Calculated properties

## orthorhombic CoAl₆ [Immm]
PET-OMat-S (machine-learned potential) results
Hill shear modulus: 34.85 GPa
E_Hill: 93.16 GPa
VRH Poisson's ratio: 0.337
longitudinal wave velocity of the polycrystalline aggregate: 6.351 km/s
transverse elastic wave velocity in the polycrystal: 3.152 km/s
elastic Debye temperature θ_D: 427.7 K

## fcc Y [Fm-3m]
r²SCAN results
remark: doubtful
Hill shear modulus: 17.61 GPa
VRH Poisson's ratio: 0.299
longitudinal wave velocity of the polycrystalline aggregate: 3.712 km/s
transverse elastic wave velocity in the polycrystal: 1.987 km/s
elastic Debye temperature θ_D: 205.8 K
experiment: Y (P63/mmc): longitudinal speed of sound 4.3 km/s, transverse speed of sound 2.52 km/s, Debye temperature 248 K (compiled low-temperature limit); Y (hcp, P63/mmc): Poisson's ratio 0.265; Y (α, P63/mmc): shear modulus 25.5 GPa